Bi1 Gd1 O4 in P2₁/c, No. 14, (001) surface plane, 11.6 Å thick film; BEEF-vdW; largest atomic spin magnetic moment 6.757 μB
Cu1 Ge2 Mn2 in P2/c, No. 13; BEEF-vdW; density of states N(E) averaged over approximately EF ± 0.4 eV 0.567 states/eV per atom; spin polarisation in the vicinity of the Fermi level -8.94 %; largest atomic spin magnetic moment 1.941 μB
Ba4 Ge1 P1 in Fddd, No. 70, Si at the Ge position, substitution level 1/4; hybrid DFT (HSE06); density of states N(E) averaged over approximately EF ± 0.4 eV 0.453 states/eV per atom
FeAsO₄ (iron(III) arsenate) in C2, No. 5; hybrid DFT (HSE06); calculated largest energy gap near the Fermi level 4.458 eV; calculated gap between the highest occupied and lowest unoccupied levels 4.458 eV; largest atomic spin magnetic moment 4.167 μB; vs experiment: FeAsO4 (P21/c): ordered moment 4.01 μB (for Fe, 4.2 K, time-of-flight neutron powder diffraction)
Ag1 Au2 Cu1 S8 in P2, No. 3; PET-OMat-S (machine-learned potential); heat of formation -0.02 eV/atom
ordered In₀.₈Ga₀.₂As₀.₈Sb₀.₂ in Imm2, No. 44, (100) surface plane, 8.6 Å thick film; DFT (r2SCAN); surface formation energy 0.51 J m⁻²
Al2 C2 Cr1 Nb3 in P3m1, No. 156; MS1; density of states N(E) averaged over approximately EF ± 0.4 eV 0.419 states/eV per atom
MoGaO4 in I41md, (110) surface, 9.2 Å film; hybrid DFT (HSE06) (remark: doubtful); conduction band minimum below the vacuum level 5.51 eV
Sr₃SiO₅ (strontium oxyorthosilicate) in P4/ncc, No. 130, Re at the Sr position (6-fold site), substitution level 1/12; hybrid DFT (HSE06); calculated largest energy gap near the Fermi level 2.616 eV; calculated gap between the highest occupied and lowest unoccupied levels 2.616 eV; cell spin magnetic moment 5 μB
Al1 Ca1 Pt1 in Pbcm, No. 57, (010) surface plane, 15.1 Å thick film; BEEF-vdW (remark: doubtful: it includes the strain energy of another functional's geometry); surface formation energy 1.19 J m⁻²
Hf1 In3 Sc2 in P4/mmm, No. 123, (101) surface plane, 6.1 Å thick film; HSE12s; density of states N(E) averaged over approximately EF ± 0.2 eV 0.608 states/eV per atom
stannite Cu₂HgGeS₄, Mo at the Hg position, substitution level 1/4; TM (remark: doubtful: it includes the strain energy of another functional's geometry); substitution energy E_sub 1.24 eV